Computed values

| Formula | Symmetry | Case | experiment | Theory | Remark | Net moment [μB per atom] |
|---|---|---|---|---|---|---|
| Fe2Pd6CuAg | Cm | - | - | rSCAN | - | 0.76 |
| rhombohedral SrVF$_6$ | R$\bar{3}$m | spins alternating (10-10) planes | - | HSE06 | - | 0.00 |
| orthorhombic CaCo$_2$O$_3$ | Cmmm | - | - | HSE06 | doubtful: the run may have ended in a false, metastable or unconverged electronic or spin state | 0.60 |
| tetragonal Hf$_5$Mn$_4$Ru | P4/mmm | - | - | N12 | - | 0.21 |
| trigonal CoPt$_2$Ni$_9$ | P$\bar{3}$m1 | -1% biaxial strain in the (0001) plane | - | PBEsol | - | 0.68 |
| Y3MnAl3SiGe | P-6 | spins alternating (10-11) planes | - | PBEsol | - | 0.00 |
| tetragonal TaZrTi$_2$O$_8$ | P422 | - | - | SCAN | - | 0.08 |
| cubic CrRh$_2$S$_4$ | Fd$\bar{3}$m | - | - | MS2 | - | 0.00 |
| CmS2 | P21/m | -0.8% uniaxial strain along [001] | - | MS1 | - | 0.00 |
| tetragonal MgHf$_2$Ni$_9$ | P4/mmm | - | - | BEEF-vdW | - | 0.07 |
| L10 CoPt | - | -0.5% uniaxial strain along [001] | unstrained CoPt (P4/mmm): net moment 1.2 μB/atom | PBEsol | - | 1.09 |
| monoclinic C$_8$H$_{20}$AsLiO$_4$ | C2/c | at 12 GPa | - | LDA+SOC | - | 0.03 |
| Sr3Fe2O5 | Cmmm | - | - | optPBE-vdW | - | 0.61 |
| cubic RbKMnF$_6$ | F$\bar{4}$3m | spins parallel | - | HSE06 | - | 0.33 |
| tetragonal K$_2$NiCl$_4$ | I4/mmm | - | - | MS0 | doubtful: the run may have ended in a false, metastable or unconverged electronic or spin state | 0.07 |
| rhombohedral HfZrVS$_6$ | R3 | - | - | rVV10 | - | 0.11 |
| rhombohedral BiFeO3 | R3c | -1% biaxial strain in the (11-20) plane | BiFeO3 (perovskite): saturation moment per atom 0.01 μB (in a saturating field, 5 K, weak ferromagnetism of canted antiferromagnet, epitaxial film, SQUID magnetometry) | WC | - | 0.00 |
| K5Co2S4Br | I4mm | - | - | PBEsol | - | 0.00 |
| Co3Ge | Fm-3m | - | - | PBEsol | - | 0.94 |
| orthorhombic Hf$_2$TiVO$_8$ | Pmm2 | +1.6% uniaxial strain along [010] | - | LDA | - | 0.08 |
| orthorhombic BaSrRu$_2$O$_6$ | Imm2 | +1.5% uniaxial strain along [001] | - | MS-PBEl | - | 0.40 |
| cubic Co$_2$FeAl | Fm$\bar{3}$m | - | saturation moment per atom 1.35 μB (polycrystal, 4.2 K, SQUID magnetometry) | HSE06 | - | 1.25 |
| monoclinic La$_2$NiGaO$_6$ | C2/m | spins alternating (001) planes | - | r²SCAN | - | 0.00 |
| tetragonal Co$_3$Ni$_2$ | P4/mmm | - | Co0.6Ni0.4 (alloy, Fm-3m): saturation moment per atom 1.33 μB | r²SCAN+rVV10 | - | 1.40 |